Computed values

PBEsol gives a sheet of Hf2ZrS2Se4 (+1.5% uniaxial strain in its plane, at right angles to a shortest lattice vector) (remark: without LO-TO splitting) a top zone-centre optical mode of 299 cm-1. PBE predicts that a freestanding sheet of WSeTe (+1% in-plane biaxial strain) (remark: without LO-TO splitting) has a top zone-centre optical mode of 270 cm-1. When C (diamond, Fd-3m) is measured, the highest zone-centre phonon is 1332 cm⁻¹ (single crystal, Raman). LDA gives lonsdaleite (C) (remark: without LO-TO splitting) a top zone-centre optical mode of 1350 cm-1. In the lab, GaAs (F-43m) shows a highest zone-centre phonon of 269 cm⁻¹ (far-infrared ellipsometry). GFN1-xTB (tight binding) predicts that hexagonal GaAs (#194) (remark: without LO-TO splitting) has a top zone-centre optical mode of 144 cm-1. LDA gives Sr2ZrTiO6 (Fm-3m) (remark: without LO-TO splitting) a top zone-centre optical mode of 869 cm-1. Measurements on Mg2SiO4 (Fd-3m) find a highest zone-centre phonon of 837 cm⁻¹ (spinel, powder, micro-Raman). WC gives gamma-Mg₂SiO₄ (remark: without LO-TO splitting) a top zone-centre optical mode of 792 cm-1. EAM (force field) predicts that WMo3 (Cmmm) (-4.5% uniaxial strain along [010]) (remark: without LO-TO splitting) has a top zone-centre optical mode of 271 cm-1. PBE gives PtAl2 (I4/mmm) (-1% biaxial strain in the (001) plane) (remark: without LO-TO splitting) a top zone-centre optical mode of 423 cm-1.